compound & symmetry & experimental value & method & calculated E$_g$ [eV] \\
\hline
Lu$_2$Si$_2$O$_7$ & P2$_1$/c & Lu2Si2O7 (C2/m): optical gap 7.15 eV (10 K, exciton peak in synchrotron VUV luminescence excitation) & r2SCAN & 5.49 \\